DFT results

compound; space group; theory; remark; cell volume per atom [A^3/atom]; experiment
tetragonal Li2FeNiO4; I-4m2, #119; PET-OMat-S (machine-learned potential); -; 9; -
hexagonal VN; P6_3/mmc, #194; DFT-PBE; -; 9; VN (Fm-3m): volume 8.82 Å³/atom (293 K, diffraction)
rhombohedral ordered Si0.5Ge0.25Sn0.25; R3m, #160; PET-MAD-S 1.6 (machine-learned potential); -; 24; -
alpha-LiAlO2; R-3m; MACE-MPA-0 (machine-learned potential); -; 8; LiAlO2 (P41212): volume 10.52 Å³/atom (diffraction)
orthorhombic NaLiAl2O4; C222_1, #20; SevenNet-0 (machine-learned potential); -; 12; -
MgAl2O4 spinel; Fd-3m, #227; DFT-PBE; -; 10; volume 9.45 Å³/atom (diffraction)
tetragonal Pt2Si; I4/mmm, #139; PET-OMat-S (machine-learned potential); -; 16; volume 15.49 Å³/atom (diffraction)
rhombohedral PdNi4; R-3m, #166; MEAM (force field); -; 12; -
CdZnSe2; R3m; Stillinger-Weber (force field); -; 25; -
cubic Co3Au; Pm-3m, #221; MACE-MPA-0 (machine-learned potential); -; 13; -
monoclinic HfPtS4; P2/m, #10; PBE+D3(BJ); -; 20; -
tetragonal NiO2; I4/m, #87; DFT-PBEsol; -; 10; -
cubic PdSe2; Pa-3, #205; DFT-PBEsol; -; 19; PdSe2 (Pbca): volume 21.20 Å³/atom (diffraction)
orthorhombic In2Ga2P3As; Amm2, #38; DFT-PBE; -; 24; -
tetragonal ordered Sn0.5Si0.5O2; I-4, #82; DFT-r2SCAN; -; 18; -
trigonal CaGaAl2As; P3m1, #156; DFT-PBE; -; 22; -
orthorhombic Li2TaNbO6; Amm2, #38; MACE-MPA-0 (machine-learned potential); -; 15; -
rhombohedral MgCdInGa3O8; R3m, #160; PW91; -; 12; -
L12 NaPb3; -; PET-OMAD-S (machine-learned potential); -; 29; volume 29.13 Å³/atom (diffraction)
orthorhombic Sr3SnHf2O9; Cmmm, #65; DFT-PBE; -; 14; -
Zn2Cd2SSeTe2; Pm; DFT-PBEsol; -; 27; -
diamond-cubic Ge; -; DFT (LDA); -; 22; volume 22.63 Å³/atom (diffraction)
triclinic HfZrBr2Cl6; P1, #1; DFT (LDA); -; 26; -
trigonal FePtNi; P3m1, #156; EAM (force field); -; 12; -
GaAl4AsP4; I-4; GFN1-xTB (tight binding); -; 22; -
orthorhombic Si5Ge2CSn2; Imm2, #44; PET-MAD-S 1.6 (machine-learned potential); -; 21; -
zinc blende ZnO; -; DFT-r2SCAN; -; 12; ZnO (P63mc): volume 11.80 Å³/atom (diffraction)
cubic CsSbO3; Pm-3m, #221; DFT-PBEsol; -; 14; -
rhombohedral CSi3; R-3, #148; DFT-r2SCAN; doubtful: the cells may differ in a second way, such as a distortion that only some of them made, so their differences needn't come from the stated change; 13; -
monoclinic Pd3PtGeSi3; Pm, #6; PET-MAD-S 1.6 (machine-learned potential); -; 15; -
rhombohedral NiCoSi4; R-3m, #166; SevenNet-l3i5 (machine-learned potential); -; 13; -
orthorhombic Al3InP2As2; Fmm2, #42; PET-OMAD-S+D3(BJ) (machine-learned potential); -; 22; -